When monoclinic zirconium triselenide (ZrSe3) (P2_1/m, monoclinic) is calculated with r2SCAN+D4, the crystallographic density Dx is 5.59 g/cm³. We ran r2SCAN+rVV10 on tetragonal intermetallic ZrPt8 (I4/mmm, tetragonal) and found that its magnetic moment per atom is 0.00 Bohr magnetons per atom. We ran r2SCAN on the rhombohedral intermetallic Mn6Fe7(10-14) surface (R-3m, rhombohedral) and found that its work function Φ is 4.13 eV. When trigonal K3Tl(TeO3)2 (P-3, trigonal) is calculated with HSE06, the calculated band-gap energy is 3.70 eV. We ran r2SCAN on a neutral Cu monovacancy (VCu) in orthorhombic rubidium copper tantalum selenide Rb2CuTaSe4 (Fddd, orthorhombic) (Cu-rich growth conditions) and found that its ΔEf is 1.56 eV. We ran r2SCAN on orthorhombic titanium tin oxide Ti2Sn3O10 (Cmm2, orthorhombic) and found that its crystallographic density Dx is 5.92 g/cm³, its E_hull (compound itself excluded from the hull) is 32 meV per atom and its atomisation energy per atom is 5.56 eV per atom. We ran HSE06, as a correction to r2SCAN+rVV10 on the monoclinic SrGe7N10(010) surface (Pc, monoclinic) (remark: a learned potential puts a cut that couldn't be used 0.29 J/m² lower) and found that its ionisation energy (IE) of the most stable crystal face calculated with HSE06 is 6.23 eV and its HSE06 electron affinity is 2.46 eV. When hexagonal terbium tribromide (TbBr3) (P6_3/mmc, hexagonal) is calculated with r2SCAN+rVV10, the atomic volume is 37.6 Å³/atom. We ran r2SCAN on rhombohedral cadmium beryllium telluride Cd4BeTe5 (R3m, rhombohedral) and found that its magnetic moment per atom is 0.00 Bohr magnetons per atom. We ran r2SCAN on monoclinic copper niobium oxide Cu2Nb8O21 (C2/m, monoclinic) and found that its calculated smallest direct band-gap energy Eg,dir is 1.06 eV. We ran PBEsol on HoY3Fe4Ge8O28 (P1) and found that its atomic volume is 12.3 Å³/atom. When tetragonal manganese nickel arsenide MnNi6As (P4/mmm, tetragonal) is calculated with r2SCAN, the atomic volume is 11.2 Å³/atom. When tetragonal hafnium titanium silicide Hf2TiSi2 (P4/mbm, tetragonal) is calculated with r2SCAN, the crystallographic density Dx is 8.92 g/cm³, the E_hull (compound itself excluded from the hull) is 29 meV per atom, the atomisation energy per atom is 6.19 eV per atom and the total DOS at the Fermi energy is 0.37 per eV per atom. We ran PBEsol on tetragonal intermetallic Tl2PbBi (P4mm, tetragonal) and found that its bulk modulus is 37 GPa. We ran r2SCAN with spin-orbit coupling on chalcopyrite CaGeN2 and found that its proportion of Rashba-type spin texture at the CB edge calculated with r²SCAN is 0.00 % and its ΔE_valley (VBM, r2SCAN) is 0.000 meV. When the tetragonal intermetallic TiRhCu2(112) surface (I4/mmm, tetragonal) is calculated with r2SCAN, the r2SCAN Ead(CO) is -1.46 eV. When triclinic Ag8Hg8MnSb7Se16 (P1, triclinic) is calculated with r2SCAN+rVV10, the crystallographic density Dx is 7.16 g/cm³, the E_hull (compound itself excluded from the hull) is 102 meV per atom, the atomisation energy per atom is 2.57 eV per atom and the total DOS at the Fermi energy is 0.00 per eV per atom. When the (001) surface of NiUO4 (Imma) is calculated with HSE06, as a correction to r2SCAN+U+rVV10, the HSE06 ionisation potential (IP) is 7.62 eV and the HSE06 electron affinity of the most stable surface is 4.41 eV. We ran r2SCAN+U on orthorhombic barium yttrium nickel oxide BaY2NiO5 (Immm, orthorhombic) and found that its bulk modulus is 144 GPa. We ran r2SCAN+rVV10 on La2Si5 (Cmmm) and found that its bulk modulus is 75 GPa. We ran r2SCAN on the (3-2-12) surface of Lu3Pt4 (R-3) and found that its work function Φ is 3.82 eV. When monoclinic InSbSe (Pm, monoclinic) is calculated with the RPA on parting layers (on PBEsol's orbitals, with optB86b-vdW's spacing and relaxation), the exfoliation energy in the random phase approximation is 16.4 meV/Å^2. We ran r2SCAN on trigonal radium strontium niobium nitride RaSrNb4N8 (P-31m, trigonal) and found that its bulk modulus is 86 GPa. We ran r2SCAN+rVV10 on the perovskite-type EuRh3B(111) surface and found that its work function Φ is 4.04 eV. When orthorhombic hafnium iridium silicide Hf2Ir3Si4 (Cmce, orthorhombic) is calculated with r2SCAN, the E_form is -0.91 eV per atom. When monoclinic magnesium titanium rhodium silicide Mg32TiRh31Si32 (Cm, monoclinic) is calculated with r2SCAN (remark: the magnetic order is undecided), the magnetic moment per atom is 0.01 Bohr magnetons per atom. As measured, Pr2O2Te (I4/mmm) has a band gap of 2.6 eV (powder, diffuse reflectance). We ran HSE06 on tetragonal praseodymium oxytelluride (Pr2O2Te) (I4/mmm, tetragonal) (remark: 4f levels left out) and found that its calculated smallest direct band-gap energy Eg,dir is 2.96 eV and its calculated SOC-corrected band gap is 2.24 eV. We ran r2SCAN on the triclinic hafnium rhenium oxide Hf15ReO32(2-10) surface (P1, triclinic) (remark: may be polar) and found that its surface energy per unit area is 1.57 J m-2. We ran MS2 on Mg2NbN3 (C2/c) and found that its calculated smallest direct band-gap energy Eg,dir is 2.21 eV. When monoclinic strontium lanthanum bismuth oxide Sr2LaBiO6 (P2_1/c, monoclinic) is calculated with r2SCAN, the shear modulus is 53.5 GPa and the Young modulus is 139 GPa. We ran HSE06 on BaV3O8 (P21/m) and found that its atomic volume is 13.6 Å³/atom. Measurements on La3Ga5SnO14 (P321) find a band gap of 4.6 eV (UV-vis absorption edge) and a band gap of 4.6 eV (langasite family). When trigonal lanthanum gallium tin oxide La3Ga5SnO14 (P321, trigonal) is calculated with HSE06, the calculated smallest direct band-gap energy Eg,dir is 5.30 eV, the calculated SOC-corrected band gap is 5.18 eV, the crystallographic density Dx is 6.00 g/cm³ and the E_hull (compound itself excluded from the hull) is -8 meV per atom.